DFT (PBEsol) gives In3AlGaN5 (Cm, monoclinic) a volume of 13.5 A^3/atom.
DFT (LDA) gives SiGe (Pmma) (remark: without LO-TO splitting) a top zone-centre optical mode of 483 cm-1. Measurements on Si0.5Ge0.5 (diamond-type random alloy, Fd-3m) find a highest zone-centre phonon of 490 cm⁻¹ (film, 300 K, Raman scattering).
DFT (PBEsol) gives Al5P4As (R3m, rhombohedral) a ΔE_f of -0.55 eV/atom.
rigid-ion Morse (force field) gives MgAl2TiO6 (P4/mmm, tetragonal) (remark: without LO-TO splitting) a top zone-centre optical mode of 872 cm-1.
DFT (PBE) gives RuBC (P63mc, hexagonal) a ΔE_f of 0.25 eV/atom.
PW91 predicts that Fe3Sn (Pm-3m, cubic) has a lowest q = 0 optical phonon frequency ν_opt (minus sign if imaginary) of 117.8 cm-1.
DFT (PBE) predicts that KCuH2Te2 (Pm) (on the lattice of KNaH2Te2) has an orientationally averaged effective hole mass (harmonic average) of 0.772 mₑ.
DFT (PBE) predicts that NaYPd10 (P6/mmm, hexagonal) (uniaxial strain ε = -1.6% along [0001]) has a density of states within about 0.4 eV of the Fermi energy of 0.809 states/eV per atom.